Calculations on monoclinic NbV₂TiO₈ (C2/m, No. 12) (+0.8% biaxial strain in the (010) plane) with MACE-MPA-0 (machine-learned potential) yield an average volume per atom of 11.2 Å³/atom.
Calculations on ZrSe2 (Fm-3m) with PET-OMat-S (machine-learned potential) yield an average volume per atom of 24.0 Å³/atom.
Calculations on tetragonal Sn₂LaKO₆ (P4/mmm, No. 123) (+0.8% biaxial strain in the (001) plane) with MACE-MPA-0 (machine-learned potential) yield an average volume per atom of 14.0 Å³/atom.
Calculations on CrRuO3 (R3c) with DFT (PBE) (remark: not the ground state) yield an average volume per atom of 10.2 Å³/atom.
With DFT (PBEsol), we obtain for hexagonal elemental cerium (P6₃/mmc, No. 194) (remark: doubtful) an average volume per atom of 23.4 Å³/atom. When Ce (Fm-3m) is measured, the volume is 34.37 Å³/atom (diffraction).
Calculations on monoclinic ordered Ga₀.₇₅Al₀.₂₅As (Cm, No. 8) (-3% biaxial strain in the (010) plane) with DFT-LDA yield an average volume per atom of 21.5 Å³/atom.
With DFT (PBEsol), we obtain for L21 InAg₂Tm an average volume per atom of 20.4 Å³/atom. Experimentally, it has a volume of 20.24 Å³/atom (diffraction).
With PBE+U, we obtain for rhombohedral Mn₅LiO₈ (R3m, No. 160) an average volume per atom of 11.2 Å³/atom.